First-principles data

According to DFT-PBEsol, rhombohedral bismuth ferrite (at 2.5 GPa) has a net spin moment of 0.00 μB/atom. Measurements on BiFeO3 (perovskite) find a saturation moment per atom of 0.01 μB (in a saturating field, 5 K, weak ferromagnetism of canted antiferromagnet, epitaxial film, SQUID magnetometry).
According to rev-vdW-DF2, PtMoS4 in No. 10 (at 2 GPa) has a density of states N(E) averaged over approximately EF ± 0.2 eV of 0.560 states/eV per atom.
According to DFT-PBEsol, zinc germanium nitride in No. 160 has a volume of 11.5 Å³/atom. In the lab, ZnGeN2 (Pna21) shows a volume of 11.40 Å³/atom (diffraction).
According to rev-vdW-DF2, In2Al2N3Sb in P3m1 (-1% biaxial strain in the (0001) plane) has a volume of 16.4 Å³/atom.
At the MACE-MPA-0 (machine-learned potential) level, Nb2S5 in No. 5 (remark: without LO-TO splitting) shows an ω_max(Γ) of 394 cm^-1.
According to PET-MAD-S 1.6+D3(BJ) (machine-learned potential), In3As2P in No. 156 has a Hill shear modulus of 25.40 GPa, an E_VRH of 66.88 GPa, an elastic tensor component C11 of 100.7 GPa, an elastic tensor component C12 of 43.55 GPa, an elastic tensor component C13 of 37.06 GPa and an elastic tensor component C33 of 109.4 GPa.
According to MACE-MPA-0 (machine-learned potential), Hf2TaC2N in No. 164 has a bulk elastic modulus of 302 GPa.
According to MACE-MPA-0 (machine-learned potential), AgNa7O4 in No. 166 has a heat of formation of -0.99 eV per atom.
At the LAK level, t-selenium shows a calculated E_gap of 1.62 eV. Experimentally, it has a band gap of 1.8 eV (hexagonal selenium, quoted experimental value).
At the PET-OMAD-S (machine-learned potential) level, Na2PtO2 in No. 71 (-1.2% equibiaxial strain in (001)) shows a lowest zone-center optical phonon frequency (negative if imaginary) of 127.2 cm^-1.
According to SevenNet-0 (machine-learned potential), CoPt3Ni4Si8 in No. 8 (-1.5% axial strain in the [001] direction) has a volume of 13.3 Å³/atom.
According to DFT-PBEsol, Ir3Al4 in No. 12 has a heat of formation of -0.45 eV per atom.
According to DFT-PBE, Ti4CN3 in No. 65 has a density of states N(E) averaged over approximately EF ± 0.2 eV of 0.371 states/eV per atom.
According to DFT-PBEsol, In5AlP4As2 in Cm (+2% biaxial strain in the (001) plane) (remark: doubtful: the gap is so narrow that the bands may be inverted) has an electron band mass of 0.03 m_0.
According to DFT-r2SCAN, TaNbV2O10 in No. 6 (-1.2% equibiaxial strain in (100)) has a cell length a of 4.024 Å, a b-axis length of 3.669 Å, a lattice parameter c of 12.20 Å, a theoretical density of 4.940 g/cc, a mean nearest-neighbour distance of 1.758 Å and a longest V–X distance (X = first-shell neighbor) of 2.037 Å.
At the GW (G₀W₀@PBE) level, w-boron nitride in No. 186 (+0.5% equibiaxial strain in (10-10)) shows a calculated E_gap of 6.79 eV. When unstrained BN (hexagonal, P63/mmc) is measured, the band gap is 5.97 eV (bulk).
At the DFT-r2SCAN level, GePbC2 in No. 156 shows a density of states N(E) averaged over approximately EF ± 0.2 eV of 0.242 states/eV per atom and an average vF of 5.362 10⁵ m/s.
At the DFT-PBE level, SnGa in No. 186 shows a volume of 29.9 Å³/atom.
According to DFT-r2SCAN, CaPbTi2O6 in No. 99 has a calculated E_gap of 2.12 eV.
At the EAM (force field) level, Fe3Co2Ni7 in No. 47 shows a Hill shear modulus of 65.72 GPa and an E_VRH of 173.4 GPa.
At the DFT-r2SCAN level, Ni2CuAg in No. 216 shows a theoretical density of 9.622 g/cc, a mean nearest-neighbour distance of 2.530 Å, a cell length a of 5.842 Å and a ⟨d⟩ from the Ag site to its 8 NNs of 2.530 Å.
According to DFT-PBEsol, a two-dimensional (2D) nanosheet of In2ScSbSe2Te4 (remark: doubtful) has an electron affinity (EA) of 5.17 eV.
According to PET-OMat-S (machine-learned potential), beta-lithium gallate (+0.5% equibiaxial strain in (010)) has a volume of 11.2 Å³/atom. Measurements on unstrained LiGaO2 (Pna21) find a volume of 10.75 Å³/atom (diffraction).
According to DFT-PBE, WTa3O8 in No. 47 (-1.6% axial strain in the [100] direction) has a density of states N(E) averaged over approximately EF ± 0.4 eV of 0.413 states/eV per atom, a strain energy Es of 3.106 meV per atom and a σ (uniaxial, tension positive) of -5.232 GPa.
According to DFT-PBE, cubic VFeSb has a heat of formation of -0.21 eV per atom.
At the Stillinger-Weber (force field) level, Cd2Hg2SeTe3 in R3m (+1.5% biaxial strain in the (0001) plane) shows a volume of 32.9 Å³/atom.
At the DFT-PBE level, GeSiO4 in No. 65 (-2.4% axial strain in the [100] direction) shows a longest O–X distance (X = first-shell neighbor) of 1.943 Å and an average lateral strain of 0.314 %.
According to DFT-PBE, La2RuAlO6 in No. 87 has a net spin moment of 0.10 μB/atom.
According to SCAN, barium aluminum tantalate in No. 225 has an electron band mass of 0.88 m_0.
According to DFT-PBE, HfNbC2 in No. 187 (lattice parameters set to TiNbC2 values) has a mean nearest-neighbour distance of 2.233 Å and a ⟨d⟩ from the Hf site to its 6 NNs of 2.276 Å.
At the DFT-PBEsol level, TaWN2 in No. 38 (lattice parameters set to TaNbN2 values) shows a mean nearest-neighbour distance of 2.210 Å and a ⟨d⟩ from the W site to its 6 NNs of 2.212 Å.
According to PET-OMat-S (machine-learned potential), HfTiNbN3 in P-3m1 (+3% uniaxial strain along [0001]) has a strain energy Es of 7.677 meV per atom and a σ (uniaxial, tension positive) of 7.688 GPa.